BiMgRbCl6 (P312)
functional: MACE-MPA-0 (machine-learned potential)
remark: without LO-TO splitting
maximum zone-center phonon frequency (no LO-TO splitting): 267 cm^-1

Zr2HfPdSi4 (Pm), +3.6% uniaxial strain along [100]
functional: DFT (PBEsol)
near-Fermi-level density of states (DOS, window half-width ≈ 0.2 eV): 0.373 states/eV per atom
strain-induced change in total energy: 1.025 meV atom⁻¹
longitudinal stress in uniaxial tension (+) or compression (−): 2.038 GPa

W4Mo3 (R-3m), -1.2% biaxial strain in the (0001) plane
functional: PET-MAD-S 1.6 (machine-learned potential)
strain-induced change in total energy: 5.529 meV atom⁻¹
⟨σ_∥⟩ (tension positive): -4.713 GPa

C14H10 (P2_1), at 1.5 GPa
functional: HSE06+D3(BJ)
remark: without LO-TO splitting
maximum zone-center phonon frequency (no LO-TO splitting): 3260 cm^-1
lab value: C14H10 (P21) at ambient pressure: highest zone-centre phonon = 3088 cm⁻¹ (295 K, Raman scattering)

NiPd2 (Pnma), FM
functional: r2SCAN meta-GGA
unit cell dimension a: 5.325 Å
b lattice parameter: 3.882 Å
c: 7.953 Å
calculated density: 10.97 g/cm^3
mean nearest-neighbor separation: 2.593 Å

stannic sulfide, sheet
functional: SCAN
conduction band minimum below the vacuum level: 5.19 eV

HfCo2Si2 (I4/mmm), uniaxially strained by +1% along [110]
functional: PET-OMat-S (machine-learned potential)
strain-induced change in total energy: 1.176 meV atom⁻¹
longitudinal stress in uniaxial tension (+) or compression (−): 2.768 GPa

Sn3Ru4Mn (I4/mmm)
functional: DFT (PBEsol)
calculated density: 10.97 g/cm^3
mean nearest-neighbor separation: 2.696 Å
unit cell dimension a: 4.446 Å
c: 12.49 Å
first-shell ⟨d⟩ at the Sn site: 2.860 Å

PbZn3Te4 (R3m)
functional: DFT (PBEsol)
average electron effective mass: 0.46 mₑ

Sr10N4SeS3 (P1)
functional: HSE03
average electron effective mass: 0.30 mₑ

Cu2HfTe3 (P21/m)
functional: DFT-LDA
near-Fermi-level density of states (DOS, window half-width ≈ 0.4 eV): 0.136 states/eV per atom

Sc4IrCoAu2 (R-3m)
functional: DFT (PBEsol)
V/N: 17.2 A^3/atom

La2CuAu3Sn4 (P-4m2)
functional: SCAN+rVV10
remark: doubtful: it includes the strain energy of another functional's geometry
formation energy per atom: -0.74 eV per atom

BaCaGeS4 (P21/m), -1% uniaxial strain along [100]
functional: r2SCAN meta-GGA
largest Ca–ligand distance in the first coordination shell: 2.974 Å
average transverse strain: 0.257 %

Al3CuRu2 (P4/mmm)
functional: HSE06 hybrid DFT
near-Fermi-level density of states (DOS, window half-width ≈ 0.2 eV): 0.202 states/eV per atom

AlBa2SbO6 (Fm-3m)
functional: DFT (PBEsol)
static ε_r: 17.0